Computed values

GGA-PBEsol predicts that TaAlAg2 in Pccm, no. 49 (2/2 SL) has a ρ of 10.54 g/cm3, a mean NN distance of 2.665 Å, a lattice parameter a of 6.155 Å, a cell parameter along the b axis of 9.306 Å, a lattice parameter c of 4.659 Å and an average distance between Al and its 10 nearest neighbours of 2.844 Å.
DFT-LDA gives a sheet of Ge2Sb2S5 (remark: doubtful: it includes the strain energy of another functional's geometry) a heat of formation of -0.39 eV atom⁻¹.
PBE+D3(BJ) predicts that a sheet of TiSe2 (two layers, turned 180°, Se over Ti) has an electron work function of 5.34 eV.
PBE+D3(BJ) predicts that a sheet of Al2TeSe (two layers, turned 180°, Se over a hollow) (remark: doubtful) has a valence band maximum below the vacuum level of 5.08 eV.
GGA-PBEsol predicts that HfTi in P-6m2, no. 187 (1/1 SL) has a ρλ along the c-axis of 12.27 10⁻¹⁶ Ω m².
MACE-MPA-0 (machine-learned potential) gives BaSrTaSnO6 in P4/mmm, no. 123 (2/2 SL) a compression modulus of 96 GPa.
PET-OMat-S (machine-learned potential) predicts that FeCoPt4Ni2 in Pmmm, no. 47 (2/2 SL) has a heat of formation of -0.15 eV atom⁻¹.
MACE-MPA-0 (machine-learned potential) gives Hf2Mo2CN3 in P3m1, no. 156 a compression modulus of 263 GPa.
r2SCAN meta-GGA predicts that cubic BaCl2 in Fm-3m has a volume per atom of 32.9 Å^3/atom. Experiment gives it a volume of 32.95 Å³/atom (diffraction).
GGA-PBEsol predicts that an ultrathin sheet of MoTe2 (bilayer, 180° twist, Te on top of Te) has a calculated min. direct gap of 1.100 eV.
PBE+D3(BJ) gives HfZrS2Te2 in Pm a heat of formation of -1.26 eV atom⁻¹.
vdW-DF-cx predicts that HfZrTi2N2 in P21, no. 4 (2/2 SL) has a heat of formation of -1.55 eV atom⁻¹.
rSCAN gives an ultrathin sheet of Bi2Te3 (remark: doubtful: it includes the strain energy of another functional's geometry) a heat of formation of -0.24 eV atom⁻¹.
r2SCAN meta-GGA gives an ultrathin sheet of PbCl2 (2L, parallel, top-layer Cl over bottom-layer Pb) a valence band maximum below the vacuum level of 7.61 eV.
r2SCAN meta-GGA gives a sheet of TaSTe (two layers, parallel, S over S) a N(E) within ~0.2 eV of E_F of 0.665 states/eV per atom.
MACE-MPA-0+D3(BJ) (machine-learned potential) gives SiGeS4 in Pbcm, no. 57 (2/2 SL) a compression modulus of 21 GPa.
GGA-PBEsol gives HfZrPd2Sn2 in P-4m2, no. 115 (2/2 SL) an orientationally averaged effective hole mass (harmonic average) of 0.540 mₑ.
r2SCAN+D3(BJ) gives an ultrathin sheet of GaS (double layer, interlayer rotation 180°, S at the Ga top site) a bilayer E_bind per unit area of 0.262 J/m^2.
GGA-PBEsol gives Sr2ZrTiO6 in P4/mmm, no. 123 (1/1 SL) (remark: doubtful) an orientationally averaged effective hole mass (harmonic average) of 1.342 mₑ.
PBE+D3(BJ) predicts that Al2SbAs in Pca21, no. 29 (2/2 SL) (remark: doubtful) has an electron effective mass m* of 0.23 mₑ.
rev-vdW-DF2 predicts that an ultrathin sheet of WSe2 (2L, parallel orientation, Se eclipsing Se) has a lattice parameter a of 3.299 Å, a mean NN distance of 2.542 Å, a vertical distance between the top and bottom atoms of 10.57 Å and a centre-to-centre interlayer spacing of 7.202 Å.
DFT-LDA predicts that VMoN2 in P-3m1 has a N(E) within ~0.4 eV of E_F of 0.472 states/eV per atom.
rev-vdW-DF2 predicts that a sheet of PbHgTe2 has a valence band maximum below the vacuum level of 5.39 eV.
r2SCAN meta-GGA predicts that a sheet of TaSSe has a N(E) within ~0.2 eV of E_F of 0.768 states/eV per atom.
GGA-PBE predicts that ZrNbC2 in P4/mmm, no. 123 has a volume per atom of 12.1 Å^3/atom.
GGA-PBE gives Li2Cu2TiS4 in Cm, no. 8 (2/2 SL) a calculated energy gap of 1.52 eV.
GGA-PBEsol predicts that Si3GeSn2 in Cm, no. 8 has a N(E) within ~0.4 eV of E_F of 0.132 states/eV per atom.
RPBE predicts that FePt2Ni in P4/mmm, no. 123 has a magnetic moment per atom of 1.20 μB per atom.
GGA-PBEsol predicts that TaNbO4F2 in Pmma, no. 51 (2/2 SL) (remark: doubtful) has an orientationally averaged effective hole mass (harmonic average) of 1.750 mₑ.
r2SCAN meta-GGA gives TaWMo2As2P2 in Pmm2, no. 25 (2/2 SL) an average distance between As and its 6 nearest neighbours of 2.567 Å.
PET-OMat-S (machine-learned potential) gives Mo2Ni2Cu2AlIr in Pmmm, no. 47 (1/1 SL) a Hill shear modulus of 67.54 GPa, a polycrystalline Young's modulus (Hill) of 182.1 GPa, a Poisson's ratio (Voigt–Reuss–Hill average) of 0.348, a polycrystalline longitudinal sound velocity of 5.308 km/s, a transverse sound velocity v_t of the polycrystalline aggregate of 2.564 km/s and a Debye temperature (elastic) of 362.6 K.
LAK predicts that Cu2AlInO4 in P3m1, no. 156 (1/1 SL) has a N(E) within ~0.4 eV of E_F of 0.368 states/eV per atom, a spin polarization ratio near the Fermi energy of -53.56 % and a largest atomic spin magnetic moment of 0.654 μB.